We ran r2SCAN meta-GGA on Cs2SnGeBr6 in P4/mmm (2 + 2 superlattice) (remark: doubtful: differences from other cells or methods may come from unequal k-meshes, smearings or other settings) and found that its volumetric mass density is 4.183 g/cm³, its mean nearest-neighbor separation is 3.053 angstrom, its unit-cell edge length a is 5.714 angstrom, its lattice constant c is 22.77 angstrom, its average distance between Sn and its 6 nearest neighbours is 2.887 angstrom and its average distance between Ge and its 6 nearest neighbours is 2.821 angstrom.
We ran GGA-PBEsol on FeRuSiP in Pm (2 + 2 superlattice) and found that its volumetric mass density is 7.361 g/cm³, its mean nearest-neighbor separation is 2.296 angstrom, its unit-cell edge length a is 6.089 angstrom, its length of lattice vector b is 2.946 angstrom, its lattice constant c is 10.86 angstrom and its angle β between the conventional lattice vectors a and c is 90.00 degrees.
When Sn₂Pb₂SSe₃ in No. 6 (periodic 4/4 multilayer) is calculated with rev-vdW-DF2, the volumetric mass density is 6.861 g/cm³, the mean nearest-neighbor separation is 2.851 angstrom, the unit-cell edge length a is 4.362 angstrom, the length of lattice vector b is 4.256 angstrom, the lattice constant c is 24.01 angstrom and the angle β between the conventional lattice vectors a and c is 90.07 degrees.
We ran DFT-LDA on K₄Cl₂IBr in No. 13 (periodic 2/2 multilayer) and found that its volumetric mass density is 2.818 g/cm³, its mean nearest-neighbor separation is 3.080 angstrom, its unit-cell edge length a is 7.794 angstrom, its length of lattice vector b is 8.967 angstrom, its lattice constant c is 7.763 angstrom and its angle β between the conventional lattice vectors a and c is 109.4 degrees.
We ran GGA-PBE on Fe4NiPtB6 in Amm2 (1 + 1 superlattice) and found that its volumetric mass density is 8.881 g/cm³, its mean nearest-neighbor separation is 1.978 angstrom, its unit-cell edge length a is 9.380 angstrom, its length of lattice vector b is 2.931 angstrom, its lattice constant c is 7.372 angstrom and its average distance between Ni and its 7 nearest neighbours is 2.160 angstrom.
We ran r2SCAN meta-GGA on HfZrTi2N4 in P2/m (2 + 2 superlattice) and found that its volumetric mass density is 8.122 g/cm³, its mean nearest-neighbor separation is 2.155 angstrom, its unit-cell edge length a is 5.424 angstrom, its length of lattice vector b is 3.117 angstrom, its lattice constant c is 10.35 angstrom and its angle β between the conventional lattice vectors a and c is 99.92 degrees.
When PdPtBiSn in No. 156 (periodic 3/3 multilayer) is calculated with GGA-PBE, the volumetric mass density is 11.80 g/cm³, the mean nearest-neighbor separation is 2.788 angstrom, the unit-cell edge length a is 4.264 angstrom, the lattice constant c is 16.88 angstrom, the average distance between Pd and its 8 nearest neighbours is 2.835 angstrom and the average distance between Pt and its 8 nearest neighbours is 2.824 angstrom.
We ran GGA-PBE on wurtzite gallium monophosphide and found that its volumetric mass density is 4.011 g/cm³, its mean nearest-neighbor separation is 2.381 angstrom, its unit-cell edge length a is 3.880 angstrom, its lattice constant c is 6.394 angstrom and its average distance between Ga and its 4 nearest neighbours is 2.383 angstrom. Measurements on GaP (P63mc) find a = 3.839, c = 6.34 Å (nanostructure, powder X-ray diffraction). Measurements on GaP (zincblende, F-43m) find a density of 4.15 g/cm³.
When Y₂AlGaN₄ in No. 156 (periodic 2/2 multilayer) is calculated with GGA-PBEsol, the volumetric mass density is 4.779 g/cm³, the mean nearest-neighbor separation is 1.999 angstrom, the unit-cell edge length a is 3.491 angstrom, the lattice constant c is 21.77 angstrom, the average distance between Ga and its 4 nearest neighbours is 2.040 angstrom and the average distance between Al and its 4 nearest neighbours is 2.016 angstrom.
When Tl₂Al₂SSe₃ in No. 156 is calculated with PBE+D3(BJ), the volumetric mass density is 5.796 g/cm³, the mean nearest-neighbor separation is 2.557 angstrom, the unit-cell edge length a is 3.872 angstrom, the lattice constant c is 16.14 angstrom and the average distance between Al and its 4 nearest neighbours is 2.517 angstrom.
When InSn in No. 123 (periodic 3/3 multilayer) is calculated with GGA-PBE, the volumetric mass density is 6.949 g/cm³, the mean nearest-neighbor separation is 3.360 angstrom, the unit-cell edge length a is 3.360 angstrom, the lattice constant c is 14.83 angstrom, the average distance between In and its 12 nearest neighbours is 3.418 angstrom and the average distance between Sn and its 12 nearest neighbours is 3.393 angstrom.
When cubic antiperovskite lithium oxide bromide is calculated with r2SCAN meta-GGA, the volumetric mass density is 3.139 g/cm³, the mean nearest-neighbor separation is 2.140 angstrom, the unit-cell edge length a is 3.953 angstrom and the average distance between Br and its 12 nearest neighbours is 2.795 angstrom. Measurements on it find a = 4.056 Å (diffraction).
When AlGaP2 in P-4m2 (3 + 3 superlattice) is calculated with GGA-PBE, the volumetric mass density is 3.152 g/cm³, the mean nearest-neighbor separation is 2.384 angstrom, the unit-cell edge length a is 3.898 angstrom, the lattice constant c is 16.50 angstrom, the average distance between Ga and its 4 nearest neighbours is 2.387 angstrom and the average distance between Al and its 4 nearest neighbours is 2.384 angstrom.
We ran GGA-PBEsol on Si6GeCSn4 in P-4m2 (1 + 1 superlattice) and found that its volumetric mass density is 4.473 g/cm³, its mean nearest-neighbor separation is 2.407 angstrom, its unit-cell edge length a is 3.969 angstrom, its lattice constant c is 17.16 angstrom, its average distance between Ge and its 4 nearest neighbours is 2.411 angstrom and its average distance between C and its 4 nearest neighbours is 2.144 angstrom.
When Nb₃Ir in No. 223 is calculated with GGA-PBE, the volumetric mass density is 11.35 g/cm³, the mean nearest-neighbor separation is 2.659 angstrom, the unit-cell edge length a is 5.165 angstrom and the average distance between Ir and its 12 nearest neighbours is 2.887 angstrom. Experiment gives it a density of 11.52 g/cm³ and a = 5.131 Å (A15, 298 K).
When V4Ga2PN in P-3m1 (1 + 1 superlattice) is calculated with GGA-PBE, the volumetric mass density is 6.066 g/cm³, the mean nearest-neighbor separation is 2.281 angstrom, the unit-cell edge length a is 3.095 angstrom, the lattice constant c is 12.81 angstrom, the average distance between N and its 6 nearest neighbours is 2.029 angstrom and the average distance between P and its 6 nearest neighbours is 2.275 angstrom.
When Pt₃PdSi₂Ge₂ in No. 6 (periodic 1/1 multilayer) is calculated with GGA-PBEsol, the volumetric mass density is 11.99 g/cm³, the mean nearest-neighbor separation is 2.447 angstrom, the unit-cell edge length a is 5.638 angstrom, the length of lattice vector b is 3.627 angstrom, the lattice constant c is 6.045 angstrom and the angle β between the conventional lattice vectors a and c is 90.16 degrees.
We ran GGA-PBEsol on FeCoSb₂PS in No. 6 (periodic 1/1 multilayer) and found that its volumetric mass density is 7.205 g/cm³, its mean nearest-neighbor separation is 2.316 angstrom, its unit-cell edge length a is 5.049 angstrom, its length of lattice vector b is 3.258 angstrom, its lattice constant c is 5.903 angstrom and its angle β between the conventional lattice vectors a and c is 90.24 degrees.
We ran GGA-PBE on CsK₃Cd₂Hg₂Sb₄ in No. 6 (periodic 1/1 multilayer) and found that its volumetric mass density is 4.980 g/cm³, its mean nearest-neighbor separation is 3.167 angstrom, its unit-cell edge length a is 8.516 angstrom, its length of lattice vector b is 4.886 angstrom, its lattice constant c is 10.92 angstrom and its angle β between the conventional lattice vectors a and c is 90.27 degrees.
When InGaAl₂P₄ in No. 115 (periodic 1/1 multilayer) is calculated with GGA-PBE, the volumetric mass density is 3.399 g/cm³, the mean nearest-neighbor separation is 2.411 angstrom, the unit-cell edge length a is 3.968 angstrom, the lattice constant c is 11.24 angstrom, the average distance between Ga and its 4 nearest neighbours is 2.406 angstrom and the average distance between In and its 4 nearest neighbours is 2.543 angstrom.
We ran GGA-PBEsol on In₄AsPSb₂ in No. 111 (periodic 1/1 multilayer) and found that its volumetric mass density is 5.488 g/cm³, its mean nearest-neighbor separation is 2.655 angstrom, its unit-cell edge length a is 6.247 angstrom, its lattice constant c is 6.271 angstrom, its average distance between As and its 4 nearest neighbours is 2.668 angstrom and its average distance between P and its 4 nearest neighbours is 2.600 angstrom.
We ran r2SCAN meta-GGA on MgCdGe₂As₄ in No. 17 (periodic 2/2 multilayer) and found that its volumetric mass density is 4.837 g/cm³, its mean nearest-neighbor separation is 2.489 angstrom, its unit-cell edge length a is 5.962 angstrom, its length of lattice vector b is 11.21 angstrom, its lattice constant c is 5.978 angstrom and its average distance between Cd and its 4 nearest neighbours is 2.648 angstrom.
We ran GGA-PBEsol on Ga₂SbBi in No. 160 and found that its volumetric mass density is 6.487 g/cm³, its mean nearest-neighbor separation is 2.672 angstrom, its unit-cell edge length a is 4.397 angstrom, its lattice constant c is 21.57 angstrom and its average distance between Ga and its 4 nearest neighbours is 2.694 angstrom.
We ran GGA-PBEsol on face-centered cubic titanium and found that its volumetric mass density is 4.790 g/cm³, its mean nearest-neighbor separation is 2.863 angstrom, its unit-cell edge length a is 4.049 angstrom and its average distance between Ti and its 12 nearest neighbours is 2.863 angstrom. Experimentally, Ti (fcc, Fm-3m) has a = 4.02 Å (film, nanostructure, nanocrystalline, initial growth stage, ion-beam sputtered). Experimentally, Ti (α, hcp, P63/mmc) has a density of 4.51 g/cm³ (293 K).
We ran GGA-PBE on InGaSb2 in P-4m2 (3 + 3 superlattice) and found that its volumetric mass density is 5.347 g/cm³, its mean nearest-neighbor separation is 2.774 angstrom, its unit-cell edge length a is 4.544 angstrom, its lattice constant c is 19.32 angstrom, its average distance between In and its 4 nearest neighbours is 2.846 angstrom and its average distance between Ga and its 4 nearest neighbours is 2.725 angstrom.
When BaSrMoWO₆ in No. 123 (periodic 2/2 multilayer) is calculated with GGA-PBEsol, the volumetric mass density is 7.817 g/cm³, the mean nearest-neighbor separation is 2.150 angstrom, the unit-cell edge length a is 3.996 angstrom, the lattice constant c is 15.98 angstrom, the average distance between Mo and its 6 nearest neighbours is 2.002 angstrom and the average distance between W and its 6 nearest neighbours is 1.994 angstrom.
We ran GGA-PBEsol on fcc metallic silver and found that its volumetric mass density is 10.77 g/cm³, its unit-cell edge length a is 4.052 angstrom and its average distance between Ag and its 12 nearest neighbours is 2.865 angstrom. Experimentally, it has a density of 10.5 g/cm³ (pure) and a = 4.09 Å (fcc, in calcined multiphase oxide composite powder, XRD Rietveld refinement).
We ran GGA-PBEsol on CaLa in No. 129 (periodic 2/2 multilayer) and found that its volumetric mass density is 3.974 g/cm³, its mean nearest-neighbor separation is 3.632 angstrom, its unit-cell edge length a is 3.717 angstrom, its lattice constant c is 10.82 angstrom, its average distance between Ca and its 12 nearest neighbours is 3.814 angstrom and its average distance between La and its 12 nearest neighbours is 3.697 angstrom.
When BaSrCuO2Te in P4/mmm (2 + 2 superlattice) is calculated with GGA-PBE, the volumetric mass density is 5.741 g/cm³, the mean nearest-neighbor separation is 2.515 angstrom, the unit-cell edge length a is 4.091 angstrom, the lattice constant c is 15.49 angstrom, the average distance between Ba and its 4 nearest neighbours is 2.760 angstrom and the average distance between Sr and its 4 nearest neighbours is 2.579 angstrom.
We ran GGA-PBE on MnCdAsI in No. 156 and found that its volumetric mass density is 6.073 g/cm³, its mean nearest-neighbor separation is 2.786 angstrom, its unit-cell edge length a is 4.019 angstrom, its lattice constant c is 7.218 angstrom and its average distance between As and its 3 nearest neighbours is 2.597 angstrom.
When ZnCdSeTe in No. 156 (periodic 3/3 multilayer) is calculated with GGA-PBEsol, the volumetric mass density is 5.715 g/cm³, the mean nearest-neighbor separation is 2.567 angstrom, the unit-cell edge length a is 4.274 angstrom, the lattice constant c is 21.18 angstrom, the average distance between Cd and its 4 nearest neighbours is 2.681 angstrom and the average distance between Zn and its 4 nearest neighbours is 2.579 angstrom.
We ran GGA-PBE on ordered AlAs₀.₅P₀.₅ in No. 115 and found that its volumetric mass density is 2.997 g/cm³, its mean nearest-neighbor separation is 2.425 angstrom, its unit-cell edge length a is 3.972 angstrom, its lattice constant c is 11.23 angstrom and its average distance between Al and its 4 nearest neighbours is 2.432 angstrom.